DFT results

[SevenNet-l3i5 (machine-learned potential)] GeSnO4 (space group Cmmm, #65): average volume per atom = 11.2 Å3/atom
[MACE-MPA-0+D3(BJ) (machine-learned potential)] Li2TaAsO6 (space group R-3, #148): average volume per atom = 9.8 Å3/atom
[DFT-PBE] ScGa3Al2N6 (space group P3m1, #156), 4 GPa: average volume per atom = 11.6 Å3/atom
[DFT-PBE] ZnTlGaO4 (space group R3m), +1% uniaxial strain along [11-20]: average volume per atom = 12.8 Å3/atom
[DFT-PBEsol] L10 FePd (space group P4/mmm, #123), ferromagnetic configuration: average volume per atom = 13.3 Å3/atom
[DFT-PBEsol] GaSb (space group Cmcm, #63), 2 GPa: average volume per atom = 22.1 Å3/atom
[PET-OMat-S (machine-learned potential)] CoAuCu2Sn4 (space group P3m1), -2% uniaxial strain along [11-20]: average volume per atom = 19.6 Å3/atom
[GFN1-xTB (tight binding)] Ge5Si9 (space group C2, #5), +1.6% (001) biaxial strain: average volume per atom = 23.2 Å3/atom
[DFT-PBEsol] BaSrTi2O6 (space group Amm2, #38), +1% (001) biaxial strain: average volume per atom = 12.4 Å3/atom
[MACE-MPA-0+D3(BJ) (machine-learned potential)] Ca4Bi2O (space group I4/mmm), +1.5% uniaxial strain along [001]: average volume per atom = 26.4 Å3/atom
[r²SCAN+rVV10] NaF (space group F-43m, #216): average volume per atom = 15.9 Å3/atom; vs expt.: NaF (Fm-3m): volume 12.49 Å³/atom (341 K, diffraction)
[DFT-PBEsol] TiSnS4 (space group I-4m2, #119): average volume per atom = 23.6 Å3/atom
[PET-MAD-S 1.6 (machine-learned potential)] ZrWMo2N4 (space group P2/m, #10), -2% (010) biaxial strain: average volume per atom = 10.3 Å3/atom
[DFT-PBE] Mg2TiSiO6 (space group R3, #146), [0001] axis strained uniaxially by +2%: average volume per atom = 9.9 Å3/atom
[DFT-PBE] RhPt2 (space group P-3m1): average volume per atom = 15.1 Å3/atom
[DFT-PBE] tetragonal PbTiO3, -1% (001) biaxial strain: average volume per atom = 14.0 Å3/atom; vs expt.: unstrained PbTiO3 (P4mm): volume 12.63 Å³/atom (diffraction)
[DFT-r2SCAN] Ru2PtAg (space group P3m1, #156), -3% (0001) biaxial strain: average volume per atom = 14.3 Å3/atom
[DFT-PBE] Fe5Cu3 (space group I4/mmm): average volume per atom = 11.9 Å3/atom
[AM05] thortveitite-type In2Si2O7: average volume per atom = 12.2 Å3/atom; vs expt.: volume 11.89 Å³/atom (300 K, diffraction)
[DFT-PBEsol] NiAg2 (space group I4/mmm, #139): average volume per atom = 14.5 Å3/atom
[DFT-PBEsol] Na2HgI4 (space group I-4): average volume per atom = 41.8 Å3/atom
[DFT-PBE] cubic perovskite LaAlO3, [111] axis strained uniaxially by -0.8%: average volume per atom = 11.1 Å3/atom; vs expt.: unstrained LaAlO3 (Pm-3m): volume 11.11 Å³/atom (diffraction)
[DFT-PBE] LuInO3 (space group P63/mmc, #194): average volume per atom = 13.9 Å3/atom
[PBE+U] Mn2Sn4O9F2 (space group C2/m, #12): average volume per atom = 14.3 Å3/atom